{"formula": "RuCo3NiSi10", "sg": "Cm, no. 8", "case": "at a pressure of 4 GPa", "xc": "DFT-r2SCAN", "remark": "doubtful: the cells may differ in a second way, such as a distortion that only some of them made, so their differences needn't come from the stated change", "DOS near E_F (about ±0.4 eV) [states/eV per atom]": 0.263}
{"formula": "Sn6SiC5", "sg": "Cm, no. 8", "case": "at a pressure of 2 GPa", "xc": "r²SCAN+D3(BJ)", "DOS near E_F (about ±0.4 eV) [states/eV per atom]": 0.258}
{"formula": "ZrTi6PtSi8", "sg": "Pm, no. 6", "case": "at a pressure of 2.5 GPa", "xc": "DFT-r2SCAN", "DOS near E_F (about ±0.4 eV) [states/eV per atom]": 0.472}
{"formula": "Pt3ZnO4", "sg": "Pm-3n", "case": "on the lattice of Pd3ZnO4", "xc": "DFT-PBE", "DOS near E_F (about ±0.4 eV) [states/eV per atom]": 0.246}
{"formula": "Pt2S2SeTe", "sg": "C2/m, no. 12", "case": "-1% [010] uniaxial strain", "xc": "rev-vdW-DF2", "DOS near E_F (about ±0.4 eV) [states/eV per atom]": 0.276, "strain energy [meV per atom]": 0.769, "uniaxial stress (tension positive) [GPa]": -1.139}
{"formula": "CoAg3Cu2Sn6", "sg": "P-3m1, no. 164", "xc": "DFT (LDA)", "DOS near E_F (about ±0.4 eV) [states/eV per atom]": 0.437}
{"formula": "SbI4", "sg": "Imma, no. 74", "xc": "PBE+D2", "remark": "doubtful", "DOS near E_F (about ±0.4 eV) [states/eV per atom]": 0.701}
{"formula": "Al2NCl", "sg": "P3m1, no. 156", "xc": "DFT (LDA)", "remark": "doubtful", "DOS near E_F (about ±0.4 eV) [states/eV per atom]": 0.099}
{"formula": "MnPd2Sb", "sg": "P4/mmm", "case": "spins alternating (110) planes", "xc": "DFT-PBE", "DOS near E_F (about ±0.4 eV) [states/eV per atom]": 0.598, "largest atomic spin magnetic moment [μB]": 3.905, "energy relative to the FM-initialized state [meV per Mn atom]": -103.2, "experiment": "MnPd2Sb (Fm-3m): ordered moment = 4.4 μB (for Mn, magnetic and neutron diffraction study)"}
{"formula": "Ge", "sg": "I4/mmm, no. 139", "case": "initial space group I4/mmm", "xc": "RPBE", "DOS near E_F (about ±0.4 eV) [states/eV per atom]": 0.448}
{"formula": "MgVPCl", "sg": "P4/mmm, no. 123", "xc": "DFT-PBE", "remark": "doubtful", "DOS near E_F (about ±0.4 eV) [states/eV per atom]": 0.676}
{"formula": "Cu2SSe", "sg": "P3m1, no. 156", "case": "-1.5% equibiaxial strain in (0001)", "xc": "DFT-PBEsol", "DOS near E_F (about ±0.4 eV) [states/eV per atom]": 0.322, "strain energy [meV per atom]": 4.419, "average of the two in-plane principal stresses (tension taken as positive) [GPa]": -2.462}
{"formula": "RbRu4O8", "sg": "I4/m, no. 87", "case": "(001)-plane biaxial strain: +3.6%, cell clamped out of plane", "xc": "DFT-PBEsol", "DOS near E_F (about ±0.4 eV) [states/eV per atom]": 0.709, "strain energy [meV per atom]": 22.98, "average of the two in-plane principal stresses (tension taken as positive) [GPa]": 8.672}
{"formula": "TaNbVN3", "sg": "Pm, no. 6", "case": "-1.2% equibiaxial strain in (100)", "xc": "DFT-r2SCAN", "DOS near E_F (about ±0.4 eV) [states/eV per atom]": 0.115, "strain energy [meV per atom]": 7.552, "average of the two in-plane principal stresses (tension taken as positive) [GPa]": -9.742}
{"formula": "Fe2IrPd", "sg": "P4/mmm, no. 123", "case": "-0.8% equibiaxial strain in (001)", "xc": "RPBE", "remark": "doubtful: the average over energy may be far from the value at the Fermi level itself, and can even change the other way", "DOS near E_F (about ±0.4 eV) [states/eV per atom]": 0.761}
{"formula": "PdNi3Si8", "sg": "Cmmm, no. 65", "xc": "DFT-PBE", "DOS near E_F (about ±0.4 eV) [states/eV per atom]": 0.306}
{"formula": "VW2PtS8", "sg": "P3m1, no. 156", "case": "at a pressure of 1 GPa", "xc": "DFT-PBE", "DOS near E_F (about ±0.4 eV) [states/eV per atom]": 0.353, "spin polarisation in the vicinity of the Fermi level [%]": -8.31, "largest atomic spin magnetic moment [μB]": 0.426}
{"formula": "DyRuSi", "sg": "Pnma", "xc": "DFT-PBE", "DOS near E_F (about ±0.4 eV) [states/eV per atom]": 1.850, "spin polarisation in the vicinity of the Fermi level [%]": -64.28, "largest atomic spin magnetic moment [μB]": 4.792}
{"formula": "Nb2S3Te", "sg": "Imm2, no. 44", "xc": "r²SCAN+rVV10", "DOS near E_F (about ±0.4 eV) [states/eV per atom]": 0.647}
{"formula": "LaIrSi-type BaPtAs", "xc": "rVV10", "DOS near E_F (about ±0.4 eV) [states/eV per atom]": 0.447}
{"formula": "HfW5N6", "sg": "C2/m, no. 12", "xc": "DFT-PBE", "DOS near E_F (about ±0.4 eV) [states/eV per atom]": 0.422}
{"formula": "TaZr2Si3C6", "sg": "P3m1", "xc": "DFT-PBE", "remark": "doubtful: the average over energy may be far from the value at the Fermi level itself, and can even change the other way", "DOS near E_F (about ±0.4 eV) [states/eV per atom]": 0.185}
{"formula": "TaCo2Al", "sg": "P4/mmm, no. 123", "case": "ferromagnetic", "xc": "DFT-PBEsol", "DOS near E_F (about ±0.4 eV) [states/eV per atom]": 0.804, "spin polarisation in the vicinity of the Fermi level [%]": 5.28, "largest atomic spin magnetic moment [μB]": 0.658, "experiment": "TaCo2Al (Fm-3m): ordered moment = 0.75 μB (for Co)"}
{"formula": "Fe6CoPd5", "sg": "P4/mmm", "xc": "DFT (LDA)", "DOS near E_F (about ±0.4 eV) [states/eV per atom]": 0.889, "spin polarisation in the vicinity of the Fermi level [%]": -49.36, "largest atomic spin magnetic moment [μB]": 2.812}
{"formula": "IrAl", "sg": "R-3m, no. 166", "xc": "DFT-PBE", "DOS near E_F (about ±0.4 eV) [states/eV per atom]": 0.503}
{"formula": "La3TiAl2O9", "sg": "P4/mmm, no. 123", "case": "+1% [110] uniaxial strain", "xc": "DFT-PBE", "DOS near E_F (about ±0.4 eV) [states/eV per atom]": 0.205, "spin polarisation in the vicinity of the Fermi level [%]": 30.01, "largest atomic spin magnetic moment [μB]": 0.515, "strain energy [meV per atom]": 0.858, "uniaxial stress (tension positive) [GPa]": 2.523}
{"formula": "HfTi4V2N7", "sg": "R3m", "xc": "DFT-r2SCAN", "DOS near E_F (about ±0.4 eV) [states/eV per atom]": 0.515}
{"formula": "W3PtS2Se6", "sg": "P3m1, no. 156", "case": "[1-100]–[0001] shear strain: +6.75%", "xc": "DFT-r2SCAN", "DOS near E_F (about ±0.4 eV) [states/eV per atom]": 0.215}
{"formula": "HfTiV2O8", "sg": "Cmm2, no. 35", "xc": "DFT-PBE", "DOS near E_F (about ±0.4 eV) [states/eV per atom]": 0.358, "spin polarisation in the vicinity of the Fermi level [%]": 94.36, "largest atomic spin magnetic moment [μB]": 1.194}
{"formula": "Zr2CN", "sg": "Pnma", "xc": "DFT (LDA)", "DOS near E_F (about ±0.4 eV) [states/eV per atom]": 0.344}
{"formula": "Ga2NP", "sg": "P3m1, no. 156", "xc": "r²SCAN+D3(BJ)", "DOS near E_F (about ±0.4 eV) [states/eV per atom]": 0.169}
{"formula": "Mg2Cu4S3Se3", "sg": "P3m1", "xc": "DFT-r2SCAN", "DOS near E_F (about ±0.4 eV) [states/eV per atom]": 0.664}